compound & space group & theory & result & measured \\
\hline
cubic Laves phase TaCr$_2$ & - & r2SCAN & frequency-pressure slope of the highest phonon mode 3.0 cm-1/GPa; −d ln ω$_{max}$/d ln V 1.85; minimum phonon Gruneisen parameter with a low-frequency cutoff of 50 cm-1 0.7; modulus of volume elasticity 259 GPa & - \\
verbeekite (palladium diselenide) & - & r2SCAN & frequency-pressure slope of the highest phonon mode 3.6 cm-1/GPa; −d ln ω$_{max}$/d ln V 0.76; minimum phonon Gruneisen parameter with a low-frequency cutoff of 50 cm-1 -0.59; modulus of volume elasticity 49 GPa & - \\
6H-barium ruthenate & - & r2SCAN & frequency-pressure slope of the highest phonon mode 9.7 cm-1/GPa; −d ln ω$_{max}$/d ln V 2.24; modulus of volume elasticity 147 GPa & - \\
SrPdAs & No. 194 & r2SCAN & frequency-pressure slope of the highest phonon mode 4.8 cm-1/GPa; −d ln ω$_{max}$/d ln V 1.46; minimum phonon Gruneisen parameter with a low-frequency cutoff of 50 cm-1 0.1; modulus of volume elasticity 67 GPa & - \\
cubic Y2O3 & Ia-3 & r2SCAN & frequency-pressure slope of the highest phonon mode 5.3 cm-1/GPa; −d ln ω$_{max}$/d ln V 1.33; minimum phonon Gruneisen parameter with a low-frequency cutoff of 50 cm-1 -0.9; modulus of volume elasticity 149 GPa & bulk modulus 147 GPa (C-type cubic bixbyite, powder, high-pressure XRD) \\
Y$_2$Hf$_2$O$_5$S$_2$ & No. 139 & r2SCAN & frequency-pressure slope of the highest phonon mode 7.6 cm-1/GPa; −d ln ω$_{max}$/d ln V 1.24; minimum phonon Gruneisen parameter with a low-frequency cutoff of 50 cm-1 -2.63; modulus of volume elasticity 142 GPa & - \\
ordered Hg$_{0.75}$Cd$_{0.25}$Se & No. 31 & r²SCAN+rVV10 & frequency-pressure slope of the highest phonon mode 6.1 cm-1/GPa; −d ln ω$_{max}$/d ln V 1.72; minimum phonon Gruneisen parameter with a low-frequency cutoff of 50 cm-1 0.9; modulus of volume elasticity 53 GPa & - \\
YIr$_2$B$_2$ & No. 70 & r2SCAN & frequency-pressure slope of the highest phonon mode 6.0 cm-1/GPa; −d ln ω$_{max}$/d ln V 1.50; minimum phonon Gruneisen parameter with a low-frequency cutoff of 50 cm-1 -0.06; modulus of volume elasticity 208 GPa & - \\
wurtzite aluminium phosphide & No. 186 & r2SCAN & frequency-pressure slope of the highest phonon mode 5.9 cm-1/GPa; −d ln ω$_{max}$/d ln V 1.21; minimum phonon Gruneisen parameter with a low-frequency cutoff of 50 cm-1 -1.3; modulus of volume elasticity 90 GPa & AlP (F-43m): bulk modulus 95 GPa \\
YMg$_2$Cu$_9$ & No. 194 & r2SCAN & frequency-pressure slope of the highest phonon mode 6.0 cm-1/GPa; −d ln ω$_{max}$/d ln V 2.24; minimum phonon Gruneisen parameter with a low-frequency cutoff of 50 cm-1 0.3; modulus of volume elasticity 112 GPa & - \\
superfluorous phase B (Mg$_{10}$Si$_3$O$_{14}$F$_4$) & - & r2SCAN & frequency-pressure slope of the highest phonon mode 5.2 cm-1/GPa; −d ln ω$_{max}$/d ln V 0.82; minimum phonon Gruneisen parameter with a low-frequency cutoff of 50 cm-1 -0.1; modulus of volume elasticity 153 GPa & - \\
Y$_6$TeO$_{12}$ & No. 148 & r2SCAN & frequency-pressure slope of the highest phonon mode 5.4 cm-1/GPa; −d ln ω$_{max}$/d ln V 1.18; minimum phonon Gruneisen parameter with a low-frequency cutoff of 50 cm-1 0.84; modulus of volume elasticity 154 GPa & - \\
MgRu$_2$O$_8$ & No. 1 & r²SCAN+rVV10 & frequency-pressure slope of the highest phonon mode -1.8 cm-1/GPa; −d ln ω$_{max}$/d ln V -0.02; minimum phonon Gruneisen parameter with a low-frequency cutoff of 50 cm-1 -0.38; modulus of volume elasticity 12 GPa & - \\
Ti$_5$S$_8$ & No. 12 & r2SCAN & frequency-pressure slope of the highest phonon mode 4.9 cm-1/GPa; −d ln ω$_{max}$/d ln V 0.87; minimum phonon Gruneisen parameter with a low-frequency cutoff of 50 cm-1 0.7; modulus of volume elasticity 72 GPa & - \\
BPS4 & I222 & r²SCAN+rVV10 & frequency-pressure slope of the highest phonon mode 4.1 cm-1/GPa; −d ln ω$_{max}$/d ln V 0.07; minimum phonon Gruneisen parameter with a low-frequency cutoff of 50 cm-1 -0.06; modulus of volume elasticity 13 GPa & - \\
MgCd$_2$Se$_2$S & No. 36 & r²SCAN+rVV10 & frequency-pressure slope of the highest phonon mode 12.8 cm-1/GPa; −d ln ω$_{max}$/d ln V 2.02; minimum phonon Gruneisen parameter with a low-frequency cutoff of 50 cm-1 -1.0; modulus of volume elasticity 56 GPa & - \\
La$_4$Sn$_2$O & No. 139 & r2SCAN & frequency-pressure slope of the highest phonon mode 11.4 cm-1/GPa; −d ln ω$_{max}$/d ln V 1.97; minimum phonon Gruneisen parameter with a low-frequency cutoff of 50 cm-1 -1.3; modulus of volume elasticity 61 GPa & - \\
Hf$_2$Pt$_3$ & No. 139 & r2SCAN & frequency-pressure slope of the highest phonon mode 1.3 cm-1/GPa; −d ln ω$_{max}$/d ln V 1.56; minimum phonon Gruneisen parameter with a low-frequency cutoff of 50 cm-1 1.56; modulus of volume elasticity 200 GPa & - \\
SrPdTeO$_6$ & No. 149 & r2SCAN & frequency-pressure slope of the highest phonon mode 5.2 cm-1/GPa; −d ln ω$_{max}$/d ln V 0.76; minimum phonon Gruneisen parameter with a low-frequency cutoff of 50 cm-1 -0.04; modulus of volume elasticity 98 GPa & - \\
wolframite-type MgWO4 & P2/c & r2SCAN & frequency-pressure slope of the highest phonon mode 4.1 cm-1/GPa; −d ln ω$_{max}$/d ln V 0.66; minimum phonon Gruneisen parameter with a low-frequency cutoff of 50 cm-1 -0.45; modulus of volume elasticity 149 GPa & bulk modulus 160 GPa (wolframite, powder, high-pressure x-ray diffraction) \\
monoclinic Ba$_2$BiTaO$_6$ & - & r2SCAN & frequency-pressure slope of the highest phonon mode 6.2 cm-1/GPa; −d ln ω$_{max}$/d ln V 1.09; minimum phonon Gruneisen parameter with a low-frequency cutoff of 50 cm-1 -0.03; modulus of volume elasticity 136 GPa & - \\
cubic Cu$_{3}$Fe$_{4}$HoO$_{12}$ & Im$\bar{3}$, #204 & r²SCAN+U & frequency-pressure slope of the highest phonon mode 4.3 cm-1/GPa; −d ln ω$_{max}$/d ln V 1.49; minimum phonon Gruneisen parameter with a low-frequency cutoff of 50 cm-1 0.2; modulus of volume elasticity 213 GPa & - \\
Ag$_2$MnGeS$_4$ & No. 82 & r2SCAN & frequency-pressure slope of the highest phonon mode 7.2 cm-1/GPa; −d ln ω$_{max}$/d ln V 1.20; minimum phonon Gruneisen parameter with a low-frequency cutoff of 50 cm-1 0.3; modulus of volume elasticity 62 GPa & - \\
A-site-ordered perovskite LaMn$_3$Cr$_4$O$_{12}$ & - & r²SCAN+U & frequency-pressure slope of the highest phonon mode 4.7 cm-1/GPa; −d ln ω$_{max}$/d ln V 1.56; minimum phonon Gruneisen parameter with a low-frequency cutoff of 50 cm-1 -0.2; modulus of volume elasticity 218 GPa & - \\